Computed values

Within r²SCAN, tetragonal Hf2W2Re2Os (space group I4/mmm) (spin-paired calculation) is found to have a density of 18.50 g/cm³, a cohesive energy of 7.77 eV/atom and a states at Fermi level of 0.46 per eV per atom.

Within r²SCAN, monoclinic MgIr2O6 (space group C2/m) is found to have a density of 8.40 g/cm³ and a cohesive energy of 4.90 eV/atom.

Within r2SCAN+rVV10, tetragonal Li2Mn3Te4 (space group I-42m) is found to have a density of 4.51 g/cm³, an energy above competing phases of 87 meV/atom and a cohesive energy of 3.31 eV/atom.

Within r2SCAN+rVV10, orthorhombic RbHgRhCl6 (space group Imma) is found to have a volume of 28.3 Å³/atom.

Within r2SCAN linear response, mean field, rhombohedral PdRuF6 (space group R-3) is found to have a mean-field Néel temperature by linear response of 266 K.

In the lab, Ni3V2O8 (Cmce) shows an ordered moment of 2.28 μB (single crystal, for Ni, 0.1 K, single-crystal neutron diffraction). Ni3V2O8 (space group Cmce) was studied in r2SCAN+U (remark: the magnetic order is undecided), where its largest atomic moment equals 1.68 μB, its magnetisation equals 0.17 T and its lead of parallel spins over the best other order equals 0.0 meV per magnetic atom.

As measured, ZrO2 (P21/c) has a band gap of 5.5 eV. Within HSE, ZrO2 (space group P-3m1) is found to have a calculated band gap of 5.61 eV.

Within r²SCAN, tetragonal LaTi2PtAl5 (space group I4mm) is found to have a shear modulus of 63 GPa and a Young's modulus of 159 GPa.

In experiments on MoBr3 (P63/mcm), the density is 4.89 g/cm³ (hexagonal, 298 K). Within r2SCAN+rVV10, hexagonal MoBr3 (space group P63/mcm) is found to have a density of 4.85 g/cm³, an energy above competing phases of -69 meV/atom and a cohesive energy of 3.38 eV/atom.

hexagonal GdOs2 (space group P63/mmc) was studied in GGA-PBE, where its bulk modulus equals 204 GPa.

Within r²SCAN, trigonal Cr(SeO3)2 (space group P-3) is found to have a formation energy of -1.14 eV/atom.

monoclinic SrLaTiMoO6 (space group Pc) was studied in r²SCAN, where its volume equals 12.5 Å³/atom.

Within r2SCAN+U, cubic CaMnO3 is found to have a volume of 10.4 Å³/atom.

Within GGA-PBE, monoclinic La2Fe13Si4 (space group C2/m) is found to have a net magnetic moment of 1.35 μB/atom.

Within r²SCAN, rhombohedral HfTiN2 (space group R-3m) is found to have a formation energy of -1.89 eV/atom.

monoclinic K2TiS3 (space group C2/c) was studied in HSE, where its calculated band gap equals 2.18 eV.

orthorhombic Rb2Gd4Te3S4 (space group Immm) was studied in a learned potential, which relaxed it where DFT didn't, where its volume, as a learned potential alone relaxes it equals 31.80 Å³ per atom, its formation energy, as a learned potential alone relaxes it equals -1.932 eV per atom and its energy above rivals, as a learned potential alone relaxes it equals 47 meV per atom.

Experiment gives PrAs (Fm-3m) a volume of 26.96 Å³/atom (diffraction). PrAs (space group P4/mmm) was studied in r2SCAN+rVV10, where its volume equals 24.7 Å³/atom.

hexagonal Ba3Zn2Ga4 (space group P-62m) was studied in r²SCAN, where its density equals 5.28 g/cm³, its energy above competing phases equals 28 meV/atom, its cohesive energy equals 2.71 eV/atom and its states at Fermi level equals 0.42 per eV per atom.

Within r²SCAN, rhombohedral Li3ZnGe (space group R3m) is found to have a net magnetic moment of 0.00 μB/atom.

monoclinic Cs3CuF6 (space group C2/m) was studied in GGA-PBE, where its density equals 4.44 g/cm³, its energy above competing phases equals -12 meV/atom and its cohesive energy equals 3.54 eV/atom.

Within r2SCAN+rVV10, Mn5Ni8Ge3 (space group Pm-3m) is found to have a volume of 12.0 Å³/atom.

monoclinic Np3Zr2Si4 (space group P21/c) was studied in r²SCAN, where its volume equals 21.5 Å³/atom.

Hg2PtI6 (space group P21/c) was studied in r2SCAN+rVV10, where its volume equals 37.0 Å³/atom.

monoclinic BaS2O7 (space group P21/m) was studied in GGA-PBE, where its volume equals 19.5 Å³/atom.

Within GGA-PBE, cubic LiTaOsAl (space group F-43m) is found to have a formation energy of -0.37 eV/atom.

Within r²SCAN, tetragonal YFe2Ge2 (space group I4/mmm) is found to have a volume of 16.7 Å³/atom.

Within r²SCAN, orthorhombic ZrCuGe (space group Pnma) is found to have a density of 7.81 g/cm³, an energy above competing phases of 5 meV/atom, a cohesive energy of 5.13 eV/atom and a states at Fermi level of 0.40 per eV per atom.

Within r2SCAN+U, tetragonal Co2FeO4 (space group I41/amd) is found to have a volume of 10.4 Å³/atom.

Within GGA-PBE, tetragonal Li3FeO4(O2) (space group P-4c2) is found to have a largest atomic moment of 1.14 μB, a magnetisation of 0.00 T and a lead of parallel spins over the best other order of -45 meV per magnetic atom.

BaPd5Pb3 (space group Cmcm) (no spin) was studied in r²SCAN, where its density equals 10.37 g/cm³, its cohesive energy equals 3.87 eV/atom and its states at Fermi level equals 0.44 per eV per atom.

Experimentally, LaTe2 (P4/nmm) has a volume of 31.74 Å³/atom (diffraction). Within GGA-PBE, hexagonal LaTe2 (space group P-62m) is found to have a volume of 32.5 Å³/atom.